Formula & Space group & Functional & Calculated energy gap [eV] & lab value \\
\hline
PaCo4Sn & R3m, No. 160 & r2SCAN & 0.0 & - \\
fcc Th & - & r2SCAN & 0.0 & band gap = 0 eV (a metal, no gap) \\
B2 CaO & - & r2SCAN0 & 5.6 & CaO (Fm-3m): optical gap = 6.9 eV (at an unstated temperature) \\
ZnBeO2 & Pna2_1, No. 33 & r2SCAN & 3.5 & - \\